First-principles data

a search for surface states (r²SCAN) run on monoclinic Cu2HgS3SiTe (Cm) (remark: may differ on a face or cut of like energy; a learned potential puts a cut that couldn't be used 0.07 J/m² lower; a narrow gap among heavy atoms, without spin-orbit coupling) finished: calculated semilocal surface band gap = 0.53 eV
derived from a search for surface states (r²SCAN) run on Sr8PtSi2O14 (C2) (remark: may differ on a face or cut of like energy) finished: share of the crystal's semilocal gap that the face keeps = 97 %
r²SCAN+rVV10 run on tetragonal BeCd4Te5 (I-4m2) finished: energy of formation = -0.5 eV per atom
r²SCANh run on HfSn15S32 (R-3m) finished: net moment = 0.0 μB per atom
the study of doping limits (r²SCAN, against HSE06's band edges) run on monoclinic CaNbO4 (P2_1/c) finished: p-type doping limit above the valence-band top = 0.79 eV
HSE06 run on monoclinic O3Sn2 (P2_1/c) finished: calculated least direct gap = 2.62 eV
r²SCAN+rVV10 run on (100) orthorhombic MgSTe2Zn2 surface (Imm2) finished: ionization potential = 5.8 eV
TASK run on tetragonal AlGaHgS4 (I-4) finished: calculated band gap = 3.0 eV
r²SCAN run on hexagonal CuIn3Zr5 (P-62m) finished: largest atomic moment = 0.26 μB, magnetisation = 0.00 T, size of the spin polarisation at Fermi level = 0.00 %, lead of parallel spins over the best other order = -12 meV per magnetic atom
r²SCAN run on hexagonal AsHgRb (P6_3/mmc) finished: net moment = 0.0 μB per atom
HSE06 run on alpha-LiAlO2 (R-3m) finished: energy of formation = -2.8 eV per atom [observed: LiAlO2 (P41212): formation enthalpy -1190 kJ/mol (298 K, Kubaschewski's thermochemical tables)]
derived from HSE06, and from the study of doping limits (r²SCAN, against HSE06's band edges) run on 2H-AlCuO2 (P6_3/mmc) finished: span between the two doping limits = 3.72 eV
HSE06 run on monoclinic Al48Ge11HfO96 (C2/m) finished: calculated band gap = 5.9 eV
r²SCAN run on ilmenite-type CuO3V (R-3) finished: net moment = 0.0 μB per atom
r²SCAN+rVV10 run on CdZn2Te3 (Imm2) finished: energy of formation = -0.5 eV per atom
HSE06 run on M'-YTaO4 (P2/c) finished: calculated least direct gap = 6.12 eV, calculated band gap with spin-orbit coupling = 5.69 eV [observed: optical gap 5.1 eV (at an unstated temperature, from absorption and luminescence, on a powder); YTaO4 (C2/c): optical gap 5.0 eV (single crystal, absorption edge from Tauc plots of polarized transmittance)]
r²SCAN run on orthorhombic Pb2Rh3Sb (Cmcm) finished: bulk modulus = 132 GPa
derived from HSE06, and from the study of self-trapping (r²SCAN, with the carrier's self-interaction removed), with any spin-orbit correction run on monoclinic MoO4Zn (P2/c) finished: calculated band gap, with any spin-orbit shift, less the depth of the self-trapped electron's level = 3.17 eV
r²SCAN+rVV10 run on AgAlSnSe4 (I-4) finished: shear modulus = 16 GPa, Young's modulus = 43 GPa
r²SCAN run on MgPtIn (Pnma) finished: net moment = 0.0 μB per atom
RPA, on RPBE's structures run on (112) tetragonal LaPdSi3 surface (I4mm) finished: adsorption energy of H in the RPA = -0.11 eV
r²SCAN+rVV10 run on tetragonal NO4Tb (P-42_1m) finished: volume = 12 Å³ per atom
r²SCAN+rVV10 run on hexagonal BiPd2Po (P-6m2) finished: volume = 23 Å³ per atom
r²SCANh run on triclinic As12Be8GeP4Sn7 (P1) finished: calculated band gap with spin-orbit coupling = 1.31 eV, density = 4.90 g/cm³, energy above competing phases = 13 meV/atom